cubic PbTiO3 [Pm-3m]
functional: PBEsol
volume per atom: 12.0 Å³ per atom
measured: PbTiO3 (P4mm): volume 12.68 Å³/atom (298 K, diffraction)

Si4GeSn3 [P2], -3% biaxial strain in the (001) plane, other dimensions held
functional: r2SCAN
theoretical bandgap: 0.00 eV

BiI3, sheet
functional: HSE06
theoretical smallest direct gap: 3.463 eV

GeSi2N4 [Pm], -1.2% biaxial strain in the (001) plane
functional: PET-OMat-S (machine-learned potential)
elastic strain energy: 4.090 meV/atom
mean in-plane stress σ_∥ (positive = tensile): -4.897 GPa

monoclinic GeSiN2O [Cc], [010] axis strained uniaxially by +1%
functional: BLYP
volume per atom: 13.6 Å³ per atom

trigonal ordered In0.75Ga0.25S [P3m1], constrained to the In3GaSe4 lattice
functional: PBE+D3(BJ)
hole effective mass (harmonic mean over directions): 0.481 mₑ

AlB4N4P [R3m]
functional: PBE
volume per atom: 8.0 Å³ per atom

cubic TiPtAl2 [Fm-3m]
functional: PBE
density: 8.115 g/cm3
average nearest-neighbor distance: 2.702 Å
lattice constant a: 6.240 Å
average distance from the Pt site to its 8 nearest neighbors: 2.702 Å